Calculated properties

Gd-Fe-Al compound Gd2FeAl3 (space group #166) by r²SCAN -> maximum local magnetic moment 7.37 μB, saturation magnetic polarisation Js 1.25 T, absolute DOS spin polarization at EF 43 %, energy of the lowest non-ferromagnetic order relative to the ferromagnetic state -49 meV per magnetic atom
Ca3Cu2O4Cl2 (space group #139) by r²SCAN+rVV10 -> maximum local magnetic moment 0.48 μB, saturation magnetic polarisation Js 0.00 T, energy of the lowest non-ferromagnetic order relative to the ferromagnetic state -61 meV per magnetic atom
CdFe2Se4 (cadmium iron selenide) (space group #82) by r²SCAN+rVV10 -> maximum local magnetic moment 3.45 μB, saturation magnetic polarisation Js 0.00 T, energy of the lowest non-ferromagnetic order relative to the ferromagnetic state -480 meV per magnetic atom
FeVO3 (iron vanadium oxide) (space group #2) by r²SCAN+U -> maximum local magnetic moment 3.70 μB, saturation magnetic polarisation Js 0.00 T, energy of the lowest non-ferromagnetic order relative to the ferromagnetic state -152 meV per magnetic atom; vs measured: FeVO3 (phase not stated): saturation moment per atom = 0.03 μB (4.2 K, at 11 kG, weak net moment, vibrating coil magnetometer)
Ti-Ta compound Ti2Ta (space group #191) by r²SCAN -> maximum local magnetic moment 0.74 μB, saturation magnetic polarisation Js 0.00 T, absolute DOS spin polarization at EF 0.0 %, energy of the lowest non-ferromagnetic order relative to the ferromagnetic state -31.9 meV per magnetic atom
LiNpCu2P2 (lithium neptunium copper phosphide) (space group #164) by r²SCAN -> maximum local magnetic moment 3.62 μB, saturation magnetic polarisation Js 0.51 T, absolute DOS spin polarization at EF 65 %, energy of the lowest non-ferromagnetic order relative to the ferromagnetic state 5 meV per magnetic atom
Sr3SnRuO7 (strontium tin ruthenium oxide) (space group #107) by r²SCAN (remark: the magnetic order is undecided) -> maximum local magnetic moment 1.16 μB, saturation magnetic polarisation Js 0.15 T, absolute DOS spin polarization at EF 93 %, energy of the lowest non-ferromagnetic order relative to the ferromagnetic state 0.0 meV per magnetic atom
CaMnSi (calcium manganese silicide) (space group #129) by PBE -> maximum local magnetic moment 2.92 μB, saturation magnetic polarisation Js 0.00 T, absolute DOS spin polarization at EF 0.0 %, energy of the lowest non-ferromagnetic order relative to the ferromagnetic state -50 meV per magnetic atom; vs measured: ordered moment = 3.27 μB (powder, for Mn, neutron diffraction)